Cu3 Sn1(10$\bar{1}$0) surface (#194), 14.3 Å film / HISS / theoretical electronic band gap: 0.00 eV; vs experiment: bulk Cu3 Sn1 (Cmcm): band gap 0 eV (metallic, no gap)
Ga3 In3 P2 Sb4 (#8), Cd incorporated on the In sublattice (site 1 of 3), 1 in 9 / DFT-r2SCAN / cell parameter a: 14.57 Å / b lattice parameter: 4.297 Å / cell length c: 12.26 Å / ⟨d⟩ from the doped site to its 4 NNs: 2.726 Å / atomic volume change ΔΩ/Ω$_{0}$: -0.597 %
Au1 Pd2 Sn4 (#166), neutral Sn vacancy (6-fold site), 28-atom cell, from the pure elements / rev-vdW-DF2 (remark: doubtful: it includes the strain energy of another functional's geometry) / formation energy E$_{f}$: 1.37 eV
Cu1 Ni1 Ru1 W1 (#47) / MS-B86bl (remark: doubtful: it includes the strain energy of another functional's geometry) / energy relative to the composition-weighted average of WRuNi$_{2}$ and WRuCu$_{2}$ in their P4/mmm forms: 6.717 meV per atom
Co3 Si2(0001) surface (#164), 9.3 Å film / HISS / D(E) averaged from about 0.2 eV below to about 0.2 eV above E$_{F}$: 0.362 states/eV per atom
NbWSSe3 (Pmn21), Cl substituting for S, 1 in 4 / DFT (LDA) / D(E) averaged from about 0.4 eV below to about 0.4 eV above E$_{F}$: 0.397 states/eV per atom
Ir2 Pd1 Sn4(10$\bar{1}$1) surface (#166), 10.8 Å film / DFT-r2SCAN / average nearest-neighbor distance: 2.678 Å / z$_{max}$ − z$_{min}$ of the slab's atomic positions: 9.104 Å / smallest interatomic separation: 2.617 Å
Hf4 P5 (#87) / TPSS / cell volume per atom: 19.4 Å³/atom
RuIr8, (110) film, about 12 Å thick ({100} on the underlying cubic axes), with Co for the outermost Ir / DFT-r2SCAN (remark: doubtful) / WF: 4.11 eV
cryolite-type Na$_{3}$ScF$_{6}$(001) surface, 8.1 Å film / r²SCAN+D3(BJ) / ionization potential (IP): 7.99 eV
Sn1 V1(001) surface (#139), 22.3 Å film / DFT-r2SCAN / WF: 4.45 eV
In3 Ru1, (100)-oriented slab, about 10 Å thick, with Tl for the outermost In / DFT-PBEsol / average nearest-neighbor distance: 2.657 Å / vertical height h between the lowest and highest atoms: 9.572 Å / nearest-neighbour distance from a substitution site to the rest of the slab: 2.782 Å